DFT results

According to r2SCAN+rVV10, Sc8P4Se3S (space group Fmm2, #42) has an average DOS within approximately ±0.4 eV of the Fermi level of 0.367 states/eV per atom. According to LDA, Lu2Cu2SrPbSe6 (space group Amm2, #38) (remark: doubtful: it includes the strain energy of another functional's geometry) has an enthalpy of mixing ΔH_mix from the Cmcm end members LuCuPbSe3 and LuCuSrSe3 of -0.605 meV per atom. At the SCAN+rVV10 level, neutral palladium on the tellurium site (PdTe) (site 3 of 3) in PdTa2Te6 (space group C2/m, #12) (27-site supercell) shows an average DOS within approximately ±0.4 eV of the Fermi level of 0.330 states/eV per atom. According to r2SCAN, ruthenium incorporated on the iridium sublattice (RuIr) (site 1 of 2) in NbWIr3Co3 (space group Amm2, #38) (1/12 substitution) has an average DOS within approximately ±0.4 eV of the Fermi level of 0.588 states/eV per atom, an electron spin polarization in an energy window around E_F of -26.17 %, a total spin moment per cell of 11.12 μ_B and a maximum local spin moment of 1.345 μ_B. At the LDA level, phosphorus incorporated on the oxygen sublattice (PO) (next to 3 Mg and 1 Zn) in MgZnO2 (space group Pmc21, #26) (1/16 substitution) (remark: doubtful) shows a calculated largest eigenvalue gap in the neighborhood of the Fermi level of 0.353 eV. Measurements on MgZnO2 (alloy, P63mc) find a band gap of 4.5 eV (film). At the HISS level, the (11-20) facet of NaSe (space group P63/mmc, #194) (9.3 Å thick film) shows a conduction band minimum below the vacuum level of 2.92 eV. At the r2SCAN+SOC level, the (11-20) facet of LaPtBi (space group P63mc, #186) (4.7 Å thick film) (remark: doubtful: it includes the strain energy of another functional's geometry) shows a specific surface energy of 0.74 J m⁻². According to HSE03, platinum incorporated on the iridium sublattice (PtIr) (site 1 of 3) in MgSc6Ir5 (space group C2/m, #12) (1/10 substitution) has an average DOS within approximately ±0.4 eV of the Fermi level of 0.267 states/eV per atom.